crystal, symmetry, observed, theory, V/N [Å^3/atom]
sodium strontium beryllium silicide Na2Sr4Be5Si5, R3m, -, r2SCAN+rVV10, 21.0
lanthanum nickel silicide LaNi4Si, Cmmm, -, DFT-r2SCAN, 14.1
RuCu, Fd-3m, -, DFT-r2SCAN, 12.8
Mg2Ge3As2Te, P-4m2, -, r2SCAN+rVV10, 26.0
Ag3AsO4, I-42m, Ag3AsO4 (P-43n): volume = 14.31 Å³/atom (diffraction), DFT-r2SCAN, 15.4
La16Ni7VO24F16, P-1, -, r2SCAN+U, 13.5
intermetallic SrTa2Ru3, P4/mmm, -, DFT-r2SCAN, 18.1
Ti4C3Sb2, P-3m1, -, DFT-r2SCAN, 15.1
platinum copper beryllium germanide Pt3Cu4Be16Ge, I-42m, -, DFT-r2SCAN, 9.4
gallium aluminum arsenide GaAl2As3, P3m1, -, r2SCAN+rVV10, 22.6
SiCH2, P3m1, -, DFT-r2SCAN, 10.5
rock-salt HfN, -, volume = 11.53 Å³/atom (diffraction), DFT-r2SCAN, 11.6
Sc3CH3F8, Cm, -, DFT-r2SCAN, 14.0
rhodium indium gallium telluride Rh3In5GaTe, Fmm2, -, DFT-r2SCAN, 20.3
Zn2AsCl, Pbam, -, r2SCAN+rVV10, 22.3
ZnGeO3, C2/c, -, DFT-r2SCAN, 11.2
SrGd2HfO6, Cmc21, -, DFT-r2SCAN, 15.2
Sc8InSeS11, P-3m1, -, DFT-r2SCAN, 24.2
cadmium beryllium telluride CdBe4Te5, I-4, -, DFT-r2SCAN, 24.8
CsZr14Ga4Si8Sb2, Immm, -, DFT-r2SCAN, 20.1
lithium silver gallium telluride Li7AgGa8Te16, P-4, -, DFT-r2SCAN, 30.1
Mn2Co2NiSb2, Pmn21, -, DFT-r2SCAN, 14.9
silver beryllium tin telluride Ag2BeSnTe4, I-42m, -, r2SCAN+rVV10, 29.9
magnesium titanium nitride MgTi2N, P-3m1, -, DFT-r2SCAN, 14.6